formula	space group	theory	result	lab value
Y₂MgRu₂	P4/mbm	r2SCAN	CIELAB lightness L* 81; a* coordinate in CIELAB color space -1; yellowness (b*) 1; metric chroma C*ab 1	-
Cs₂Cu(CO₃)₂	Fdd2	r2SCAN shifted to the HSE06 gap	refractive index in the long-wavelength limit 1.64; ε_inf 2.67; 589 nm refractive index 1.67; birefringence Δn at long wavelengths 0.141; birefringence at a wavelength of 589 nm 0.165; Abbe number (νd) 21	-
Sc₂ZrIr₂	P3̄m1	r2SCAN	average net Bader charge per Sc atom 1.55 e; average net Bader charge per Zr atom 1.60 e; average net Bader charge per Ir atom -2.35 e	-
CsErP4O12	P21/c	r2SCAN	mean atoms-in-molecules (AIM) basin volume for Cs 34.1 Å³; mean atoms-in-molecules (AIM) basin volume for Er 12.3 Å³; mean atoms-in-molecules (AIM) basin volume for P 2.9 Å³; mean atoms-in-molecules (AIM) basin volume for O 15.2 Å³	-
VCo	Pm3̄m	r2SCAN	CIELAB lightness L* 80; a* coordinate in CIELAB color space 2; yellowness (b*) -1; metric chroma C*ab 2	-
Cu₂InGeTe₄	I4̄2m	r2SCAN+rVV10	magnitude of e²qQ/h at the In site 35.5 MHz; highest pure quadrupole resonance frequency of indium 5.92 MHz; zz component of the Ge electric-field-gradient tensor in its principal axis system -0.39 ×10²¹ V/m²; ηQ(Ge) 0.00; magnitude of e²qQ/h at the Ge site 1.84 MHz; highest pure quadrupole resonance frequency of germanium 0.306 MHz	-
MnSnVF₆	P3̄1c	r2SCAN+U	spin splitting between the valence band edges 1.60 eV; opposite-spin conduction band edge above the CBM 0.11 eV	-
IrPd5Al6	Immm	r2SCAN	mean atoms-in-molecules (AIM) basin volume for Ir 27.0 Å³; mean atoms-in-molecules (AIM) basin volume for Pd 21.2 Å³; mean atoms-in-molecules (AIM) basin volume for Al 6.0 Å³	-
GdMnO3	Pnma	r2SCAN+U	computed E_gap 0.5 eV	band gap 1.2 eV (UV-visible absorption)
BaMnF6	R-3	r2SCAN+U	mean atoms-in-molecules (AIM) basin volume for Ba 25.4 Å³; mean atoms-in-molecules (AIM) basin volume for Mn 6.1 Å³; mean atoms-in-molecules (AIM) basin volume for F 14.3 Å³	-
Hf2MnGa3	P63/mmc	r2SCAN with spin–orbit coupling	magnetic anisotropy energy density 1.26 MJ/m³; E_MCA 0.78 meV per magnetic atom	-
MgRh₄	I4/m	r2SCAN	closest Rh–Rh contact distance 2.64 angstrom; distance between the nearest magnesium and rhodium atoms 2.70 angstrom	-
HfPdZn₂	F4̄3m	r2SCAN	formation energy per atom -0.4 eV atom⁻¹	-
NbW₂Mo	Fm3̄m	r2SCAN	real part of the relative permittivity at 633 nm -3.6; ε2 at 633 nm 25	-
Ba₂ZnNbO₆	Fm3̄m	r2SCAN	ħω_p (intraband, unscreened) 2.39 eV; lowest plasmon frequency 1.58 eV; width of the transparent window on the high-energy side of the plasmon 0.10 eV; total solar absorptance of an opaque surface 72 %; luminous transmittance of a 10 nm thick film 98 %; average imaginary part of the interband relative permittivity (800–2500 nm) 4.1	-
NiPtCuGa	F-43m	r2SCAN	nickel 3d occupation number per atom 9.0; mean energy of the filled nickel 3d states measured from the Fermi level -1.69 eV; platinum 5d occupation number per atom 9.1; mean energy of the filled platinum 5d states measured from the Fermi level -4.07 eV; copper 3d occupation number per atom 9.7; mean energy of the filled copper 3d states measured from the Fermi level -2.90 eV	-
Sr₈Mn₃N₈	C2/m	r2SCAN	manganese 3d occupation number per atom 5.3; mean energy of the filled manganese 3d states measured from the Fermi level -3.02 eV; nitrogen 2p occupation number per atom 4.5; mean energy of the filled nitrogen 2p states measured from the Fermi level -3.06 eV	-
LiAl2(OH)6Cl	P63/mcm	r2SCAN with spin–orbit coupling	energy separation of the spin-split valence bands 0.00 meV; valence-band spin-splitting coefficient α 0.00 eV Å; conduction band spin-splitting energy 0.00 meV; spin-splitting parameter α of the conduction band 0.00 eV Å	-
C₅H₇NO₅S	P2₁/c	r2SCAN+rVV10	formation energy per atom -0.6 eV atom⁻¹	-
C15H12N4S	P-1	r2SCAN+rVV10	energy above the convex hull 272 meV/atom; atomisation energy per atom 5.11 eV atom⁻¹; theoretical density 1.39 g/cm³	-
C₁₂H₁₈BrNO₃	P2₁	r2SCAN+rVV10	zz component of the N electric-field-gradient tensor in its principal axis system -7.89 ×10²¹ V/m²; ηQ(N) 0.08; magnitude of e²qQ/h at the N site 3.90 MHz; highest pure quadrupole resonance frequency of nitrogen 3.00 MHz; zz component of the Br electric-field-gradient tensor in its principal axis system 66.9 ×10²¹ V/m²; ηQ(Br) 0.02	-
Ce2Ru2Sn	Cmmm	r2SCAN	absorptive part of the interband relative permittivity at 0.5 eV 56; absorptive part of the interband relative permittivity at 0.75 eV 34; absorptive part of the interband relative permittivity at 1 eV 34; absorptive part of the interband relative permittivity at 1.25 eV 34; absorptive part of the interband relative permittivity at 1.5 eV 37; absorptive part of the interband relative permittivity at 2 eV 32	-
PbPuO₄	Pbcm	r2SCAN	energy above the convex hull 20 meV/atom; atomisation energy per atom 5.16 eV atom⁻¹; theoretical density 9.61 g/cm³; heat of formation with spin-orbit effects included -2.267 eV atom⁻¹	-
chinleite-(Nd) (NaNd(SO₄)₂·H₂O)	-	r2SCAN	distance between the nearest hydrogen and oxygen atoms 0.97 angstrom; distance between the nearest sulfur and oxygen atoms 1.47 angstrom; distance between the nearest sodium and oxygen atoms 2.44 angstrom; distance between the nearest neodymium and oxygen atoms 2.46 angstrom	-